* Ca₂MnI₆, two-dimensional (2D) nanosheet: vdW-DF-C09 largest spin moment on one atom 4.609 μB
* FeIr₃ in Pm3̄m, No. 221: LDA (remark: doubtful) largest spin moment on one atom 0.244 μB
* TaV₂SnS₈ in P2/m, No. 10: HSE06+D3(BJ) largest spin moment on one atom 1.806 μB
* Hf₃ZrS₇Se in Pm, No. 6, neutral sulfur vacancy (VS) (site 1 of 7), simulation box of 24 atoms: HSE06+D3(BJ) largest spin moment on one atom 0.049 μB
* La₄Ti₃O₁₂ in R3̄, No. 148, titanium-site manganese (MnTi) (site 2 of 2), substitution level 1/6: HSE06 (remark: doubtful: differences from other cells or methods may come from unequal k-meshes, smearings or other settings) largest spin moment on one atom 2.705 μB
* MnPt₃O₈, two-dimensional (2D) nanosheet: PBEsol largest spin moment on one atom 2.613 μB
* NdNi₂Sb₂ (1 0 0) surface in P4/nmm, No. 129, 4.4 Å thick film: PBEsol (remark: doubtful: the result may have an error that comes from the set-up or the analysis) largest spin moment on one atom 3.193 μB
* Ag₂CrGaF₈ in Cmmm, No. 65: SCAN+rVV10 largest spin moment on one atom 2.834 μB
* barium nickel trioxide in P6₃mc, No. 186, barium-site titanium (TiBa), substitution level 1/6: PBEsol+U (remark: doubtful: this method may have relaxed the cell to another structure than the given one) largest spin moment on one atom 0.913 μB
* potassium monouranate in I4/mmm, No. 139, uranium-site plutonium (PuU), substitution level 1/5: PBEsol (remark: doubtful) largest spin moment on one atom 1.771 μB
* BaLaNiRuO₆ (1 0 0) surface in I4̄, No. 82, 8.3 Å thick film: r2SCAN largest spin moment on one atom 1.737 μB
* thoreaulite (Ta₂SnO₆), tantalum-site iron (FeTa), substitution level 1/8: r2SCAN (remark: doubtful: differences from other cells or methods may come from unequal k-meshes, smearings or other settings) largest spin moment on one atom 1.888 μB
* NiV2O6 in C2/c, (001) surface, 10.6 Å film: r2SCAN+rVV10 largest spin moment on one atom 1.675 μB
* Rb₂RuCl₅Br (1 0 0) surface in I4mm, No. 107, 10.6 Å thick film: r2SCAN largest spin moment on one atom 1.465 μB
* GdPdCd in P6̄2m, No. 189: BEEF-vdW largest spin moment on one atom 6.803 μB
* Rb4CuSi2O7 in P-1: HLE16 largest spin moment on one atom 0.414 μB
* MnBiS₂Br (1 0 0) surface in C2/m, No. 12, 12.5 Å thick film: HSE06 (remark: not the ground state) largest spin moment on one atom 4.575 μB
* spinel Sc₂MnS₄: r2SCAN (remark: not the ground state) largest spin moment on one atom 4.366 μB; vs measured: ordered moment = 5.27 μB (cubic spinel, single crystal, for Mn, 1.38 K, single-crystal neutron diffraction refinement)
* MnBi₂GeS₆ in R3, No. 146: r2SCAN (remark: not the ground state; doubtful: the moment doesn't fit the electron count, so bands are partly filled on this k-mesh) largest spin moment on one atom 3.440 μB
* VTaO4 in I41md: AK13 largest spin moment on one atom 1.957 μB
* Rb2NaMnO4 in P21/m, Tc substituting for Mn, 1 in 4: PBEsol largest spin moment on one atom 1.435 μB
* Mg₂MnI₆, two-dimensional (2D) nanosheet: r2SCAN largest spin moment on one atom 4.645 μB
* Cs2VF4 in I4/mmm, (100) surface, 8.5 Å film: r2SCAN+D3(BJ)-ATM (remark: not the ground state) largest spin moment on one atom 2.419 μB
* Ag2Cu2TeO6 in C2/m, (010) surface, 13.2 Å film: r2SCAN (remark: not the ground state) largest spin moment on one atom 0.663 μB